Computed values

monoclinic C$_7$H$_8$Cl$_2$O$_4$ (C2, no. 5), P = 4 GPa by HSE06+D3 -> theoretical minimum vertical band gap 5.223 eV
cubic VTaFe$_4$ (F$\bar{4}$3m, no. 216) by PBEsol (remark: doubtful) -> heat of formation -0.2 eV/atom
monoclinic GeSb$_2$SeTe$_3$ (Pm, no. 6), -2% biaxial strain parallel to (001) by HSE06 -> theoretical minimum vertical band gap 0.297 eV
trigonal ZrMo$_3$Se$_2$Te$_6$ (P3m1, no. 156) by r2SCAN+rVV10 -> volume 26 A^3/atom
triclinic AlGa$_3$Ge$_4$O$_{14}$ (P1, no. 1) by r2SCAN -> theoretical energy gap 3.6 eV
cubic Cs$_2$SeI$_6$ (Fm$\bar{3}$m, no. 225) by PBEsol (remark: doubtful) -> mean clamped-ion dielectric constant 7.099, orientationally averaged refractive index in the long-wavelength limit 2.664
monoclinic BeCuGaSe$_3$ (Cc, no. 9) by HSE06 -> heat of formation -0.7 eV/atom
URhAl (P-62m), +1.5% uniaxial strain along [0001] by r2SCAN -> electronic DOS in a window of about ±0.2 eV centered on the Fermi energy 0.920 states/eV per atom, spin polarization P close to the Fermi level 41.48 %, highest spin magnetic moment among all atomic sites 2.170 μB [measured: unstrained URhAl (ZrNiAl type, P-62m): ordered moment 0.94 μB (for U, polarized neutron diffraction)]
delafossite CuGaO2 (R-3m), +0.75% uniaxial strain along [11-20] by AM05 -> electron band mass 0.44 m_0
ThNF (R-3m) by HSE06 -> theoretical energy gap 3.3 eV [measured: band gap 3.0 eV (approximate experimental value)]
monoclinic SbAs$_5$S$_3$Se$_6$ (Cm, no. 8), under uniaxial strain of -1.5% in the [100] direction by r2SCAN+D3(BJ) -> lattice parameter a 6.433 Å, lattice constant b 11.34 Å, lattice parameter c 9.639 Å, density ρ 5.157 g cm⁻³, average nearest-neighbour interatomic distance 2.572 Å, shortest S–neighbor distance in the first coordination shell 2.633 Å
trigonal LaPtSbO$_6$ (P312, no. 149), -0.8% biaxial strain parallel to (10$\bar{1}$0) by HSE06 -> volume 14 A^3/atom